Compound, Space group, Case, Method, Energy of formation [eV/atom], experimental value
perovskite CrNdO₃, -, -, r2SCAN+U, -3.16, -
monoclinic Ti₂Fe₄O₉, Cc, -, DFT-r2SCAN, -2.25, -
cubic Th₃₁Ca, Pm3̄m, -, DFT-r2SCAN, 0.03, -
cubic SnAl₄Ga₄Sb₆Te, F4̄3m, treated as non-magnetic, r2SCAN+rVV10, -0.17, -
tetragonal Pr₂CaTe₄, I4̄2d, -, r2SCAN+rVV10, -1.77, -
TiZnAl2, P4/mmm, -, r2SCAN+rVV10, -0.42, "TiZnAl2 (alloy, Pm-3m): formation enthalpy -140 kJ/mol (300 K, direct drop calorimetry)"
orthorhombic VMgCuO₄, Cmcm, -, DFT-r2SCAN, -2.29, -
tetragonal Al₂Ag₉Ca, I4₁/amd, -, DFT-r2SCAN, -0.10, -
monoclinic TiRh₁₅Ni₈O₃₂, Cm, -, r2SCAN+U, -1.10, -
Sr8Cr7TeO32, P1, -, DFT-r2SCAN, -2.46, -
orthorhombic ZnAu₅La, Pnma, -, DFT-r2SCAN, -0.54, -
tetragonal ReLa₂O₅, I4/m, -, r2SCAN+rVV10, -3.11, -
Zr2Al3, Fdd2, -, r2SCAN+rVV10, -0.57, "formation enthalpy -298 kJ/mol (orthorhombic Al3Zr2 type (oF40), 298 K, solution calorimetry in liquid Al)"
PbS, Pnma, -, r2SCAN+rVV10, -0.66, PbS (Fm-3m): formation enthalpy -100 kJ/mol (298 K)
AlB2-type CaSi2, P6/mmm, -, DFT-r2SCAN, -0.34, "CaSi2 (C12, R-3m): formation enthalpy -151 kJ/mol, or -0.522 eV/atom (298 K)"
cubic ZrGeO₄, F4̄3m, -, DFT-r2SCAN, -2.56, -
tetragonal CaSiN₂, I4̄2d, treated as non-magnetic, DFT-r2SCAN, -1.43, -
tetragonal HgGd₂, I4/mmm, -, DFT-r2SCAN, -0.42, -
ScCu2, I4/mmm, -, DFT-PBEsol, -0.25, -
tetragonal In₂ScLi₂, I4/mmm, -, DFT-r2SCAN, -0.41, -
tetragonal Ti₃Sm₂Na₂O₁₀, I4/mmm, -, DFT-r2SCAN, -3.26, -
cubic TiHfBa₂O₆, Fm3̄m, -, DFT-r2SCAN, -3.53, -
Ca7YF16, Fm-3m, -, PBE0, -4.00, -
triclinic V₆Fe₄Mg₃O₂₄, P1̄, -, r2SCAN+U, -2.32, -